Calculated properties

Task: estimate the PBEsol result for Co (Fm-3m).
Answer: C12 191.7 GPa, C44 165.8 GPa, highest spin moment of any atom 1.707 Bohr magnetons, isotropic Poisson ratio (VRH) 0.288, isotropic aggregate VP 6.496 km/s and polycrystalline transverse sound velocity 3.543 km/s
As measured, it has a C12 of 160 GPa (298 K), a C44 of 92 GPa (298 K) and a Poisson's ratio of 0.337 (β (fcc), 298 K). As measured, Co (cubic close-packed (fcc), nanocrystalline, Fm-3m) has an ordered moment of 1.8 μB (film, 21.6 nm, for Co, 300 K, SQUID magnetometry). As measured, Co (hcp, P63/mmc) has a longitudinal speed of sound of 5730 m/s (293 K) and a transverse speed of sound of 3037 m/s (polycrystal).

Q: What does optB86b-vdW give for nickel (Ni)?
A: The C12 is 171.3 GPa, the C44 is 134.9 GPa and the highest spin moment of any atom is 0.615 Bohr magnetons.
In the lab, it shows a C12 of 150 GPa (rounded values), a C44 of 122 GPa (fcc, single crystal) and an ordered moment of 0.6 μB (for Ni, reduced to saturation at 0 K).